Computed values

DFT (LDA) gives SrYCoO4 (Cmmm, orthorhombic) (Amm2 order with 67% unlike pairs) a theoretical band gap of 0.00 eV. HSE06@PBE gives Lu2O3 (R-3c, rhombohedral) a theoretical band gap of 6.18 eV. Experimentally, Lu2O3 (Ia-3) has a band gap of 5.79 eV (optical spectra). DFT (LDA) gives MnBi (P6_3/mmc, hexagonal) (at 6 GPa) a theoretical band gap of 0.00 eV. In experiments on MnBi (low-temperature phase, NiAs type, P63/mmc) at ambient pressure, the band gap is 0 eV (metallic, no gap). DFT-PBE predicts that a two-dimensional structure of BiSbTe3 has a theoretical band gap of 0.76 eV.